TaAs (I41md): theory against experiment

Lattice constant c: calculated: GGA-PBEsol 11.6 Å; GGA-PBE 11.75 Å; r²SCAN 11.74 Å; LDA 11.54 Å | measured: 11.633 Å (tetragonal I4_1md, 80 K, synchrotron powder XRD)
Lattice constant a: calculated: GGA-PBEsol 3.432 Å; r²SCAN 3.441 Å; GGA-PBE 3.465 Å; LDA 3.41 Å | measured: 3.431 Å
Highest zone-center phonon (calculated without LO-TO splitting): calculated: SevenNet-0+D3(BJ) (machine-learned potential) 227.6 cm⁻¹; PET-MAD-S 1.6 (machine-learned potential) 250.8 cm⁻¹; SOGGA11 243.5 cm⁻¹; r²SCAN 258.1 cm⁻¹; LDA 262.9 cm⁻¹; rev-vdW-DF2 252.2 cm⁻¹; PET-OMat-S (machine-learned potential) 254 cm⁻¹; GGA-PBEsol 258.5 cm⁻¹; GGA-PBE 250.7 cm⁻¹; HSE12s 264.9 cm⁻¹; MACE-MPA-0 (machine-learned potential) 257.2 cm⁻¹; AM05 260 cm⁻¹; PET-OMAD-S (machine-learned potential) 263.5 cm⁻¹; HSE 262.4 cm⁻¹ | measured: 260.9 cm⁻¹ (non-centrosymmetric body-centred tetragonal, single crystal, 300 K, polarized Raman scattering); 261 cm⁻¹ (at room temperature, by polarised Raman scattering, on a single crystal)